Computed values

Task: estimate the r2SCAN+rVV10 result for an ultrathin sheet of rhombohedral InGaSSe (R3m) (1 layer thick).
Answer: computed electronic band gap 1.72 eV

Q: What does DFT (PBE) give for a (110)-oriented surface of monoclinic GaNbO4 (gallium niobate) (C2/m) (slab thickness = 3.6 Å)?
A: The computed electronic band gap is 3.42 eV.

Q: What does HSE06 hybrid DFT give for a zinc blende boron phosphide(110) slab (F-43m) (slab thickness = 20.8 Å)?
A: The computed electronic band gap is 1.16 eV.
In the lab, bulk BP (zincblende, F-43m) shows a band gap of 2.1 eV (300 K).

Q: What does WC give for NaLiTaNbS6 (R3)?
A: The computed electronic band gap is 0.89 eV.

Task: estimate the DFT-LDA result for a (010) film of MgAl5 (about 7 Å thick ({110} on the underlying cubic axes), with Si for the outermost Al).
Answer: computed electronic band gap 0.00 eV

Q: What does DFT-LDA give for an ultrathin sheet of Janus SnSSe (1 layer thick)?
A: The computed electronic band gap is 0.79 eV.
Experimentally, SnSSe (alloy, P-3m1) has a band gap of 1.59 eV (nanostructure, diffuse reflectance).

Q: What does DFT (PBE) give for a sheet of ZnWO4 (C2/c) (2 layers)?
A: The computed electronic band gap is 3.24 eV.

Q: What does r2SCAN meta-GGA give for a (110)-oriented surface of vaesite (nickel disulfide) (slab thickness = 5.9 Å)?
A: The computed electronic band gap is 0.00 eV.
Experimentally, bulk NiS2 (Pa-3) has a band gap of 0.27 eV.

Task: estimate the HSE06@PBE result for the (11-20) surface of AlBN2 (R3m) (5.7 Å film).
Answer: computed electronic band gap 3.95 eV

Task: estimate the GLLB-SC result for an ultrathin sheet of orthorhombic BN (boron nitride) (Fmm2) (5L).
Answer: computed electronic band gap 6.35 eV
Measurements on BN (hexagonal, P63/mmc) find a band gap of 5.9 eV (monolayer, 298 K, approximate value).

Task: estimate the mBJ result for orthorhombic In3P2Sb (Imm2).
Answer: computed electronic band gap 0.67 eV

Q: What does DFT (PBE) give for monoclinic Cu6AsPS8 (Pm) (remark: doubtful: the gap is so narrow that the bands may be crossed or inverted)?
A: The computed electronic band gap is 0.08 eV.

Q: What does DFT (PBEsol) give for a (11-20)-oriented surface of hexagonal PbS (lead sulfide) (P63mc) (slab thickness = 6.2 Å)?
A: The computed electronic band gap is 0.92 eV.
Experimentally, bulk PbS (Fm-3m) has a band gap of 0.42 eV (300 K).

Q: What does r2SCAN meta-GGA give for a rhombohedral InAlO3(11-20) slab (R3c) (slab thickness = 10.4 Å)?
A: The computed electronic band gap is 2.44 eV.

Q: What does HSE06 hybrid DFT give for the (100) surface of SnGeO4 (P-421m) (9.3 Å film)?
A: The computed electronic band gap is 3.08 eV.

Task: estimate the PBE0@PBE result for a trigonal InGaAlP3(11-20) slab (P3m1) (slab thickness = 4.0 Å).
Answer: computed electronic band gap 3.48 eV

Task: estimate the LDA (VWN) result for a sheet of Janus PtSSe (P3m1) (2 layers).
Answer: computed electronic band gap 0.33 eV

Task: estimate the RPBE+D3 result for a (111)-oriented surface of Al (aluminum) (slab thickness = 11.5 Å).
Answer: computed electronic band gap 0.00 eV
Experimentally, bulk Al (Fm-3m) has a band gap of 0 eV (a metal, no gap).

Task: estimate the PBE0@PBE result for the (11-20) surface of GaAlSb2 (P3m1) (8.8 Å film).
Answer: computed electronic band gap 2.08 eV

Task: estimate the HSE06 hybrid DFT result for tetragonal PbSrHf2O6 (P4/mmm).
Answer: computed electronic band gap 4.32 eV

Task: estimate the DFT (PBE) result for the (110) surface of chalcopyrite CuGaSe2 (I-42d) (3.9 Å film).
Answer: computed electronic band gap 1.88 eV
As measured, bulk CuGaSe2 (I-42d) has a band gap of 1.7 eV (experimental value quoted from Samanta).

Task: estimate the DFT (PBEsol) result for the (0001) surface of β-Si3N4 (P63/m) (7.3 Å film).
Answer: computed electronic band gap 1.90 eV
As measured, bulk Si3N4 (γ, spinel, Fd-3m) has a band gap of 5.05 eV.

Task: estimate the HSE06 hybrid DFT result for an ultrathin sheet of α-magnesium chloride (R-3m) (3L).
Answer: computed electronic band gap 7.27 eV
As measured, bulk MgCl2 (R-3m) has a band gap of 9.2 eV.

Task: estimate the r2SCAN meta-GGA result for an orthorhombic Ni2InSb(100) slab (Pmn21) (slab thickness = 5.7 Å).
Answer: computed electronic band gap 0.00 eV

Q: What does r2SCAN+D3(BJ)-ATM give for rock salt zirconium carbide (Fm-3m)?
A: The computed electronic band gap is 0.00 eV.

Q: What does HSE06+D3(BJ)-ATM give for Ag10SbPS8 (Cm)?
A: The computed electronic band gap is 1.68 eV.

Task: estimate the DFT-LDA result for an ultrathin sheet of orthorhombic Cr3AlO4Cl4 (Amm2) (1 layer thick).
Answer: computed electronic band gap 0.69 eV

Task: estimate the PW91 result for a (001)-oriented surface of TiN (titanium nitride) (slab thickness = 4.2 Å).
Answer: computed electronic band gap 0.00 eV
In the lab, bulk TiN (rock-salt (B1), Fm-3m) shows a band gap of 0 eV (a metal, no gap).

Q: What does DFT-LDA give for the (001) surface of CaBi2 (Cmcm) (6.8 Å film)?
A: The computed electronic band gap is 0.00 eV.
In the lab, bulk CaBi2 (Cmcm) shows a band gap of 0 eV (a metal, no gap).

Q: What does HSE06@PBE give for an ultrathin sheet of alpha-platinum dioxide (P-3m1) (1 layer thick)?
A: The computed electronic band gap is 3.28 eV.
In experiments on PtO2 (P-3m1), the band gap is 1.3 eV (film, optical).

Task: estimate the DFT (PBE) result for the (110) surface of Na2LiGaAs2 (Cmce) (13.9 Å film).
Answer: computed electronic band gap 0.72 eV

Task: estimate the HSE06 hybrid DFT result for a zinc blende scandium nitride(110) slab (slab thickness = 6.8 Å).
Answer: computed electronic band gap 2.39 eV
In the lab, bulk ScN (rock salt, Fm-3m) shows a band gap of 1.2 eV (ARPES).